AuAlSe2 [R3m] was studied in PBE, where its V/N equals 27.0 Å3/atom.

Within r²SCAN, AgH2N [I-4] (at 2 GPa) is found to have a V/N of 10.2 Å3/atom.

MoSn2 [P6222] was studied in HSE06 (remark: doubtful: the step to a band edge, which was taken from another method's bands, may not hold here), where its calculated direct band gap equals 0.847 eV.

TaCr5N6 [C2/m] was studied in LDA, where its E_f equals -0.98 eV atom⁻¹.

SnGeO4 [Cmmm] was studied in HSE03, where its calculated E_gap equals 2.15 eV.

Within WC, antifluorite Li2S [Fm-3m] (+2% biaxial strain in the (001) plane, other dimensions held) is found to have a calculated direct band gap of 3.842 eV.

Within PBEsol, In2GaAlO6 [R3] (+0.5% biaxial strain in the (11-20) plane) is found to have an energy difference ΔE with respect to the unstrained lattice of 0.423 meV atom⁻¹ and a half-trace of the in-plane stress tensor (compression negative) of 1.499 GPa.

Within r²SCAN, ordered Hf0.5Ti0.5O2 [R-3m] (on the lattice of HfZrO4) is found to have a harmonic mean of the directional hole effective masses of 0.655 m₀.

Within HSE06, MgBi2SnO6 [Cm] (at 7.5 GPa) (remark: doubtful: the step to a band edge, which was taken from another method's bands, may not hold here) is found to have a calculated E_gap of 4.01 eV.

Within PBEsol+SOC, a sheet of H2CdO2 (-2% biaxial strain in its plane) is found to have an ionisation energy of 4.17 eV.

Rb2PbSnI6 [P4/mmm] was studied in PBE, where its E_f equals -1.03 eV atom⁻¹.

HfZr2TiO8 [C222] (-3% biaxial strain in the (001) plane) was studied in PET-OMat-S (machine-learned potential), where its energy difference ΔE with respect to the unstrained lattice equals 14.36 meV atom⁻¹ and its half-trace of the in-plane stress tensor (compression negative) equals -5.605 GPa.

A sheet of GeSb2Se2Te2 (+0.75% uniaxial strain along a shortest lattice vector) was studied in HSE06@PBE (remark: doubtful), where its electron affinity equals 5.35 eV.

Within PET-MAD-S 1.6+D3(BJ) (machine-learned potential), GeSi3C3Sn [Cm] (+3% uniaxial strain along [100]) is found to have an energy difference ΔE with respect to the unstrained lattice of 9.391 meV atom⁻¹ and a uniaxial normal stress (compression negative) of 7.235 GPa.

ordered Cd0.5Zn0.5S [P3m1] was studied in PET-MAD-S 1.6 (machine-learned potential), where its total-energy difference E − E_R3m equals -0.03 meV atom⁻¹.

Within PBE+D3, a sheet of Al2BN3 (-2% biaxial strain in its plane) is found to have an ionisation energy of 5.33 eV.

Within PBE, low-temperature 4H-SrMnO3 (+3% biaxial strain in the (001) plane, other dimensions held) (remark: not the ground state) is found to have a highest spin magnetic moment among all atomic sites of 2.806 μ_B. In the lab, unstrained SrMnO3 (4-layer polytype, C2221) shows an ordered moment of 2.27 μB (for Mn, neutron powder diffraction).

Within rev-vdW-DF2, trigonal Te (+3.6% uniaxial strain along [0001], other dimensions held) is found to have an energy difference ΔE with respect to the unstrained lattice of 9.460 meV atom⁻¹ and a uniaxial normal stress (compression negative) of 2.366 GPa.

Ni6TlAlN2 [P4/mmm] (+2.25% biaxial strain in the (001) plane) was studied in PBE, where its V/N equals 11.6 Å3/atom.

ordered Ga1.5Al0.5O3 [Cm] (-2% uniaxial strain along [001]) was studied in HSE06@PBE, where its calculated direct band gap equals 4.521 eV. As measured, Ga1.5Al0.5O3 (alloy, monoclinic beta, C2/m) has a band gap of 5.15 eV (film, XPS energy loss onset).

Within PBEsol, WTi2 [I4/mmm] (+0.75% biaxial strain in the (001) plane) is found to have a near-Fermi-level density of states (DOS, window half-width ≈ 0.2 eV) of 1.730 states/eV per atom, a Fermi-surface average of vF of 2.653 10⁵ m/s, an energy difference ΔE with respect to the unstrained lattice of 0.952 meV atom⁻¹ and a half-trace of the in-plane stress tensor (compression negative) of 1.461 GPa.

Within PBEsol, CsRbCl2 [P4/mmm] is found to have a GH of 11.22 GPa, an E_Hill of 28.21 GPa, a second-order elastic constant C11 of 33.53 GPa, a second-order elastic constant C12 of 15.64 GPa and a second-order elastic constant C13 of 8.81 GPa.

Ag2Cu3InSn2 [Pm] (+1.5% shear strain between [001] and [010]) was studied in WC, where its near-Fermi-level density of states (DOS, window half-width ≈ 0.2 eV) equals 0.330 states/eV per atom.

Within PET-OMat-S (machine-learned potential), ordered TiGe0.5Si1.5 [C2] (-1.5% biaxial strain in the (001) plane) is found to have an energy difference ΔE with respect to the unstrained lattice of 5.815 meV atom⁻¹ and a half-trace of the in-plane stress tensor (compression negative) of -4.322 GPa.